DFT results

- HfSn3O8 (space group C2): PBE crystallographic density Dx 3.577 g/cm3, mean nearest-neighbour (NN) spacing 1.953 angstrom, length of lattice vector a 8.455 angstrom, unit-cell parameter b 8.665 angstrom, unit-cell parameter c 8.398 angstrom, conventional unit-cell parameter β 90.37 °
- hexagonal Ag1 Cd1(11-20) (space group No. 187), 7.5 Å film: PBEsol E_vac − EF 4.19 eV
- rhombohedral ordered Mg0.4Zn0.6Te (space group No. 160), P dopant on a Te site (PTe) (site 4 of 5), 1 in 20: r2SCAN (remark: doubtful: it includes the strain energy of another functional's geometry) substitution energy 1.95 eV
- In6N5P (space group P3m1): PET-OMat-S (machine-learned potential) stiffness matrix element C44 37.01 GPa
- half-Heusler TaFeSb, neutral Fe antisite on the Sb site (FeSb), 24-atom cell: LAK (remark: doubtful: the moment doesn't fit the electron count, so bands are partly filled on this k-mesh) total spin magnetic moment of the cell 3.337 μB, maximum atom-resolved spin moment 3.163 μB
- tetragonal Al2 As2 Ga1 P1(100) (space group No. 119), 4.0 Å film: PBE electron affinity χ 3.66 eV
- cubic boron monophosphide, neutral P vacancy (VP), 32-atom cell: LAK (remark: doubtful) total spin magnetic moment of the cell 1 μB
- rock-salt NaCl(001) (space group No. 225), 14.0 Å film: r2SCAN electron affinity χ 1.08 eV [experimental value: NaCl (Fm-3m): electron affinity 0.5 eV (single crystal, from Ag vacuum threshold minus Ag contact barrier, internal photoemission threshold)]
- tetragonal ordered Sn0.5Si0.5O2 (space group No. 113): PBEsol length of lattice vector a 4.477 angstrom, unit-cell parameter c 5.937 angstrom, crystallographic density Dx 5.884 g/cm3, mean nearest-neighbour (NN) spacing 1.839 angstrom, smallest interatomic separation 1.802 angstrom
- hexagonal ordered GaSe0.5S0.5 (space group No. 186), free-standing 2D crystal, 2 layers: LDA (remark: doubtful) electron affinity χ 4.05 eV
- monoclinic ordered NiGe0.5Si0.5 (space group No. 4): revPBE (remark: doubtful: it includes the strain energy of another functional's geometry) ΔHf -0.23 eV atom⁻¹
- zinc-blende InSb (space group F-43m): PBE length of lattice vector a 6.635 angstrom [experimental value: a = 6.479 Å (powder X-ray diffraction)]
- tetragonal Al1 Mn2 Zn1 (space group No. 123): PET-OMat-S (machine-learned potential) wavenumber of the lowest-lying optical phonon at the Brillouin zone centre (negative if imaginary) 162.1 cm-1
- WMoSe4 (space group P-3m1), neutral Mo vacancy, 36-atom cell, from the pure elements: PBE+D3(BJ) E_form 5.45 eV
- trigonal Rh3 Si2(0001) (space group No. 164), 15.1 Å film: optB88-vdW E_vac − EF 4.96 eV
- WMo (space group Cmmm), (010) surface, 4.4 Å film: PBE mean density of states in a window of roughly ±0.2 eV centred on EF 1.016 states/eV per atom